Computed values

Calculations on AsAlNSb in R3m with rSCAN yield a ΔH_f of 0.3 eV atom⁻¹.
With GGA-PBEsol, we obtain for Sr2ScNbO6 in P4/mmm a lowest zone-centre optic mode frequency (negative when imaginary) of -147.3 1/cm.
With GGA-PBE, we obtain for Cd2SSe in P3m1 (-1.5% [0001] uniaxial strain) a cell volume per atom of 28 Å³/atom.
Calculations on CdHgZn2S4 in P3m1 ((10-10) plane strained biaxially by +2%) with GGA-PBEsol yield an E(ε) − E(0) of 5.830 meV/atom and a mean in-plane stress (negative in compression) of 2.112 GPa.
With GGA-PBEsol, we obtain for bcc Fe a c44 of 120.6 GPa and a maximum local spin moment of 2.171 μ_B. In experiments on it, the C44 is 116.4 GPa (bcc, single crystal, 298 K) and the ordered moment is 2.2 μB (for Fe, polarized neutron diffraction).
Calculations on Ti2NbVN4 in C2/m (+1.6% biaxial strain in the (100) plane) with r²SCAN yield a cell volume per atom of 10 Å³/atom.
With GGA-PBEsol, we obtain for Sc3B5As8 in Pm (on the lattice of Al3B5As8) a mean nearest-neighbor separation of 2.116 Å and a mean first-shell distance at the Sc site of 2.577 Å.
With HSEsol, we obtain for NaMnVF6 in P4_2nm ((001) plane strained biaxially by -0.5%) a maximum local spin moment of 4.634 μ_B.
Calculations on NbNi3 in Pmmn ((001) plane strained biaxially by -0.75%) with PET-MAD-S 1.6 (machine-learned potential) yield a cell volume per atom of 12 Å³/atom. When unstrained NbNi3 (Pmmn) is measured, the volume is 12.32 Å³/atom (diffraction).
With GGA-PBE, we obtain for FeCoB2 in Pmc2_1 (+2.4% strain along the [001] axis, no transverse cell relaxation) (remark: doubtful) an E(ε) − E(0) of 5.062 meV/atom.
Calculations on CaCu2O2 in I4_1/amd (+1.6% [110] uniaxial strain) with r²SCAN yield a cell volume per atom of 13 Å³/atom.
Calculations on wurtzite AlP in P63mc with GGA-PBE yield a relative energy vs. the sphalerite-type polymorph of 4.09 meV/atom.